Calculated properties

crystal & space group & method & λ_e-ph & lab value \\
\hline
YTa₂Al₄ & I4/mmm & linear response in r2SCAN & 0.28 & - \\
Ho₂NiSi & Amm2 & linear response in PBEsol & 0.40 & - \\
Zr₂AlC MAX phase & - & linear response in r2SCAN & 0.30 & - \\
Ba2Ir5B4 & Fmmm & linear response in PBEsol & 0.55 & - \\
Sc₅SbTe₄ & R3̄m & linear response in r2SCAN & 0.29 & - \\
SrMgIn₃ & I4̄m2 & linear response in r2SCAN & 0.30 & - \\
Sc₄Se₃S & Cmmm & linear response in r2SCAN & 0.55 & - \\
NaCu4S4 & P-3m1 & linear response in r2SCAN & 0.20 & - \\
Sc₄TiN₅ & I4/m & linear response in PBEsol & 0.30 & - \\
Ca3Ag6In5 & Immm & linear response in PBEsol & 0.52 & - \\
TiAg₂ & P4/nmm & linear response in r2SCAN & 0.32 & - \\
RuB2 & Pmmn & linear response in r2SCAN & 0.39 & electron–phonon coupling constant 0.37 (polycrystal, by McMillan's formula, McMillan formula) \\